Calculated properties

At the r2SCAN level, TaInS2 (space group P-6m2, no. 187) (-1.2% uniaxial deformation along [0001]) shows a mean atomic volume of 20.7 A^3/atom.
At the HISS level, Na2FeBr4 (space group Cmmm, no. 65) shows a mean atomic volume of 28.8 A^3/atom.
According to BEEF-vdW, C2F6S (space group P21/m) (at 4 GPa) has a mean atomic volume of 12.1 A^3/atom.
At the r2SCAN level, V5Fe (space group Cmmm, no. 65) shows a mean atomic volume of 12.5 A^3/atom.
At the MACE-MPA-0 (machine-learned potential) level, HfIrRhIn (space group I-4m2) shows a mean atomic volume of 17.0 A^3/atom.
At the PBEsol level, Cd2MgS2Te (space group P3m1, no. 156) shows a mean atomic volume of 27.1 A^3/atom.
At the HSE06 level, Sr4Au4Bi3Sb (space group P-43m) shows a mean atomic volume of 29.8 A^3/atom.
At the PET-OMat-S (machine-learned potential) level, CaSc2Pt3 (space group P4/mmm) shows a mean atomic volume of 19.3 A^3/atom.
At the MACE-MPA-0 (machine-learned potential) level, La6Sb3Se2S (space group C2/m, no. 12) shows a mean atomic volume of 31.4 A^3/atom.
At the HSE06 level, silver fluoride (AgF) (space group P6_3/mmc, no. 194) (remark: doubtful: it relaxed to a cell whose proportions differ from the given one's by over 8%) shows a mean atomic volume of 15.2 A^3/atom. In experiments on AgF (Fm-3m), the volume is 14.89 Å³/atom (diffraction).
At the r2SCAN level, scandium tantalate (ScTaO4) (space group I-4m2, no. 119) (-2.25% uniaxial deformation along [001]) shows a mean atomic volume of 13.1 A^3/atom.
According to WC, TiSiC2 (space group R3m, no. 160) (pressure: 3 GPa) has a mean atomic volume of 11.6 A^3/atom.
According to PBE0, ScBiO3 (space group Cc, no. 9) (-1.5% biaxial strain parallel to (001)) has a mean atomic volume of 13.5 A^3/atom. In the lab, unstrained ScBiO3 (C2) shows a volume of 13.73 Å³/atom (diffraction).
At the LAK level, LiSnAs (space group R-3m, no. 166) (-1% biaxial strain parallel to (10-10)) shows a mean atomic volume of 24.0 A^3/atom.
According to r2SCAN, SiGe7 (space group P-4m2, no. 115) has a mean atomic volume of 22.4 A^3/atom.
According to PET-OMAD-S (machine-learned potential), HfNiP (space group P-6m2, no. 187) (+1.2% biaxial strain parallel to (0001)) has a mean atomic volume of 14.3 A^3/atom.